Calculated properties

YFe2SiGe [I4mm, no. 107] by r²SCAN (remark: doubtful: it relaxed to a cell whose proportions differ from the given one's by over 8%) → volume 16 Å³ per atom
ordered In0.5Ga0.5S [Pmn21, no. 31] by r2SCAN+D4 → volume 22 Å³ per atom
Y3Au2Si (yttrium gold silicide) [P4/mmm, no. 123] by GGA-PBEsol → volume 22 Å³ per atom
scheelite-type barium tungstate [I41/a, no. 88] by PET-MAD-S 1.6 (machine-learned potential) → volume 17 Å³ per atom
ilmenite zinc metastannate, uniaxially strained by +1.2% along [0001] by GGA-PBEsol → volume 11 Å³ per atom
ordered Cs0.5Rb0.25K0.25H [Cmmm, no. 65] by PET-OMat-S (machine-learned potential) → volume 30 Å³ per atom
Li2Mg2TlGaO6 [C2, no. 5] by HSE → volume 10 Å³ per atom
ordered K0.5Li0.5AlSi [P4mm, no. 99] by GGA-PBEsol → volume 22 Å³ per atom
CuGePS [R3m, no. 160] by PET-OMAD-S (machine-learned potential) → volume 18 Å³ per atom
La2Pd2PBiO2 [P4mm, no. 99], external pressure of 2.5 GPa by r2SCAN+D3(BJ)-ATM → volume 19 Å³ per atom
CdAl2Se4 [I-42m] by PET-OMAD-S (machine-learned potential) → volume 25 Å³ per atom [expt.: CdAl2Se4 (I-4): volume = 25.20 Å³/atom (diffraction)]
WSSe [P-3m1], -1.6% biaxial strain in the (0001) plane by r2SCAN+D3(BJ) → volume 19 Å³ per atom